formula  symmetry  theory  volume [Å³/atom]  measured
Th7Co4Si9  P-6  r²SCAN  19.9  -
orthorhombic Na2PbO2  Cmcm, no. 63  HSEsol  16.1  -
orthorhombic FrTaTeO6  Imma, no. 74  r²SCANh  15.2  -
triclinic (C6H10N2)Br2  P-1, no. 2  r²SCAN+rVV10  10.4  volume 10.66 Å³/atom (100 K, diffraction)